DFT results

cobalt iridium silicide (Co3Ir2Si5) in C2/m, #12 was studied in PBEsol+DMFT, where its maximum dynamically screened moment of a d shell in the paramagnetic state equals 0.209 Bohr magnetons, its max. d-shell μ_inst equals 1.361 Bohr magnetons and its quasiparticle mass enhancement 1/Z equals 1.226. Within MEAM (force field), the Co-Ni compound CoNi2 in C2/m, #12 is found to have an average volume per atom of 11.0 A^3/atom. the Ti-W-Al compound TiW2Al6 in C222, #21 (at p = 6 GPa) was studied in r2SCAN meta-GGA, where its average volume per atom equals 15.0 A^3/atom. Within HISS, chalcopyrite zinc tin antimonide (+3% uniaxial deformation along [100], cell otherwise fixed) is found to have a calculated energy gap of 0.66 eV. In experiments on unstrained ZnSnSb2 (I-42d), the band gap is 0.4 eV. Within HISS, krypton (Kr) in Fm-3m, #225 (at p = 2 GPa) is found to have an optical absorption threshold at 10 per micron of 10.07 eV, an optical reflectivity at a wavelength of 589 nm of 4.181 %, a n at 589 nm of 1.514, an optical constant k at λ = 589 nm of 0.000, a n at 193 nm of 1.607 and an optical constant k at λ = 193 nm of 0.000. In the lab, Kr (solid, Fm-3m) at ambient pressure shows a refractive index of 1.346 (at 546.1 nm, solid at the triple point). Within DFT (PBEsol), Ta6InBi in Pm-3 is found to have an average volume per atom of 18.6 A^3/atom. Within HSE12s, potassium mercury hydride (KHgH3) in Pm-3m, #221 is found to have an average DOS within approximately ±0.2 eV of the Fermi level of 0.101 states/eV per atom. the Mn-Ni-Bi compound Mn6NiBi2 in P-62m, #189 (-2% (10-10) biaxial strain) was studied in HSE06 hybrid DFT (remark: doubtful), where its spin polarisation in the vicinity of the Fermi level equals 18.18 %. Ga2SSe2 in Cc, #9 was studied in r2SCAN meta-GGA, where its reciprocal of the direction-averaged inverse hole effective mass equals 0.607 m_e, its Hill shear modulus equals 23.83 GPa, its E_Hill equals 58.15 GPa, its VRH Poisson's ratio equals 0.220 and its speed of sound (longitudinal, polycrystalline) equals 3.843 km s⁻¹. Within DFT (PBEsol), tantalum niobium carbide (Ta2NbC3) in I4/mmm, #139 is found to have an average volume per atom of 11.0 A^3/atom. the Zr-Nb compound ZrNb9 in P4/mmm, #123 was studied in DFT (PBEsol), where its average volume per atom equals 17.9 A^3/atom. Within r2SCAN meta-GGA, the Mo-Rh-Al compound Mo2RhAl in P4/mmm, #123 is found to have a crystal density of 9.046 g/cm^3, an average nearest-neighbor distance of 2.745 Å, a unit cell dimension a of 2.752 Å, a c-axis length of 7.797 Å and an average of the 12 shortest interatomic distances from the Al site of 2.762 Å.